## BiVS4 (space group P-6m2, no. 187), +0.8% strain applied along the [11-20] axis
PBE+D3(BJ) results
electronic DOS in a window of about ±0.2 eV centered on the Fermi energy: 0.689 states/eV per atom
DOS spin polarization near EF: -19.63 %
max. atomic spin moment ms: 0.850 μ_B
strain energy per atom: 0.400 meV/atom
uniaxial normal stress (compression negative): 0.664 GPa

## TiPt2CoSi4 (space group Pm, no. 6), +1.5% axial strain along [010] at fixed cross-section
DFT-r2SCAN results
electronic DOS in a window of about ±0.2 eV centered on the Fermi energy: 0.289 states/eV per atom

## TiMoCoNi (space group F-43m, no. 216), with the lattice vectors of TiMoCoAl
RPBE results
electronic DOS in a window of about ±0.2 eV centered on the Fermi energy: 1.437 states/eV per atom
⟨vF⟩: 1.678 10⁵ m/s
DOS spin polarization near EF: 21.86 %
max. atomic spin moment ms: 0.288 μ_B

## ordered Ta0.25Nb0.75N (space group Pmm2, no. 25)
DFT-PBE results
electronic DOS in a window of about ±0.2 eV centered on the Fermi energy: 0.203 states/eV per atom

## ZnRuP2 (space group R3m), +2.4% biaxial strain in the (0001) plane
AM05 results
electronic DOS in a window of about ±0.2 eV centered on the Fermi energy: 0.821 states/eV per atom
⟨vF⟩: 3.304 10⁵ m/s

## Li3Zn (space group Fm-3m, no. 225), with the lattice vectors of Li3Au
PBE+SOC results
electronic DOS in a window of about ±0.2 eV centered on the Fermi energy: 0.444 states/eV per atom
⟨vF⟩: 7.530 10⁵ m/s

## antiperovskite Sc3InC (space group Pm-3m, no. 221)
SCAN results
remark: doubtful
electronic DOS in a window of about ±0.2 eV centered on the Fermi energy: 0.104 states/eV per atom

## MgPbPAs (space group R3m, no. 160)
PBE+SOC results
electronic DOS in a window of about ±0.2 eV centered on the Fermi energy: 0.188 states/eV per atom
⟨vF⟩: 2.796 10⁵ m/s

## Pb2MnFeO6 (space group P4/mmm, no. 123)
DFT (LDA) results
electronic DOS in a window of about ±0.2 eV centered on the Fermi energy: 0.439 states/eV per atom
DOS spin polarization near EF: 27.76 %
max. atomic spin moment ms: 2.595 μ_B

## CuSn4As3 (space group P-6m2, no. 187)
PBE+D3(BJ) results
electronic DOS in a window of about ±0.2 eV centered on the Fermi energy: 0.465 states/eV per atom

## LaPd2Ge2 (space group I4/mmm, no. 139), at 6 GPa
DFT-PBEsol results
electronic DOS in a window of about ±0.2 eV centered on the Fermi energy: 0.539 states/eV per atom

## MnCoB2P2 (space group Pm)
DFT-PBE results
electronic DOS in a window of about ±0.2 eV centered on the Fermi energy: 0.548 states/eV per atom
DOS spin polarization near EF: 2.48 %
max. atomic spin moment ms: 1.009 μ_B

## HfRuWN3 (space group I4mm, no. 107)
revPBE results
electronic DOS in a window of about ±0.2 eV centered on the Fermi energy: 0.490 states/eV per atom

## In3AuSn (space group Cm, no. 8), -3% axial strain along [010] at fixed cross-section
DFT-PBE results
electronic DOS in a window of about ±0.2 eV centered on the Fermi energy: 0.427 states/eV per atom
strain energy per atom: 4.084 meV/atom
uniaxial normal stress (compression negative): -1.585 GPa

## TaCdSe2 (space group P-6m2, no. 187)
rev-vdW-DF2 results
electronic DOS in a window of about ±0.2 eV centered on the Fermi energy: 0.599 states/eV per atom
⟨vF⟩: 4.143 10⁵ m/s
Hill-averaged shear modulus GH: 19.18 GPa
E_Hill: 50.22 GPa
C11: 115.3 GPa
C12: 27.40 GPa

## PbGePBi (space group R3m, no. 160), with the lattice vectors of PbSnPBi
AM05 results
electronic DOS in a window of about ±0.2 eV centered on the Fermi energy: 0.392 states/eV per atom
⟨vF⟩: 6.801 10⁵ m/s

## BaAl2NbO6 (space group R32, no. 155)
DFT-PBEsol results
electronic DOS in a window of about ±0.2 eV centered on the Fermi energy: 0.520 states/eV per atom

## Co2NiSi6 (space group I4/mmm, no. 139), (100)-plane biaxial strain: +2%
optB88-vdW results
electronic DOS in a window of about ±0.2 eV centered on the Fermi energy: 0.274 states/eV per atom

## Ag2In2NF (space group P4mm, no. 99), at 10 GPa
DFT-PBE results
electronic DOS in a window of about ±0.2 eV centered on the Fermi energy: 0.127 states/eV per atom

## iron(II) bromide (FeBr2), sheet, +3% in-plane biaxial strain
LDA (VWN) results
electronic DOS in a window of about ±0.2 eV centered on the Fermi energy: 1.128 states/eV per atom
DOS spin polarization near EF: -100 %
max. atomic spin moment ms: 3.445 μ_B

## RuRhCo2 (space group Cmmm, no. 65), (001)-plane biaxial strain: +1.6%
RPBE results
electronic DOS in a window of about ±0.2 eV centered on the Fermi energy: 1.362 states/eV per atom
⟨vF⟩: 3.527 10⁵ m/s
DOS spin polarization near EF: -7.24 %
max. atomic spin moment ms: 1.051 μ_B

## PbRuAs2 (space group R3m, no. 160)
DFT-PBE results
electronic DOS in a window of about ±0.2 eV centered on the Fermi energy: 0.813 states/eV per atom
⟨vF⟩: 3.853 10⁵ m/s

## Sn7C (space group Cm, no. 8)
DFT-r2SCAN results
electronic DOS in a window of about ±0.2 eV centered on the Fermi energy: 0.245 states/eV per atom

## body-centered cubic nickel
DFT (LDA) results
electronic DOS in a window of about ±0.2 eV centered on the Fermi energy: 1.876 states/eV per atom
⟨vF⟩: 2.409 10⁵ m/s
DOS spin polarization near EF: -64.51 %
max. atomic spin moment ms: 0.571 μ_B
experiment: Ni (Fm-3m): ordered moment 0.6 μB (for Ni, reduced to saturation at 0 K)